First-principles data

[rVV10] Cd₂SePo (I4̄2d): mean atomic volume = 34.6 Å^3/atom
[r²SCAN+D3(BJ)] SnC (P4₂/mnm): mean atomic volume = 16.7 Å^3/atom
[HSEsol] V3Mo3Si2 (R32): mean atomic volume = 13.2 Å^3/atom
[PBEsol] NbPdGe (P6̄m2): mean atomic volume = 15.5 Å^3/atom
[PBEsol] ordered Pb₂CuSe₀.₅Te₂.₅ (P3m1): mean atomic volume = 27.2 Å^3/atom
[PBEsol+D3] Al₄SnO₈ (C2/m): mean atomic volume = 10.6 Å^3/atom
[SevenNet-0 (machine-learned potential)] CoPt (P4/nmm): mean atomic volume = 13.9 Å^3/atom; vs expt.: CoPt (P4/mmm): volume = 13.34 Å³/atom (diffraction)
[PBEsol] ordered MgPbSe₁.₅Te₀.₅ (Cm): mean atomic volume = 25.9 Å^3/atom
[PET-OMat-S (machine-learned potential)] BeZnTe₂ (P4̄m2): mean atomic volume = 26.0 Å^3/atom
[SOGGA] InGa₂Al₃As₄BiSb (Cm): mean atomic volume = 25.7 Å^3/atom
[PBEsol] BaPtAl₂ (R3m): mean atomic volume = 24.8 Å^3/atom
[PBEsol] Ag2Sb (Fm-3m): mean atomic volume = 22.4 Å^3/atom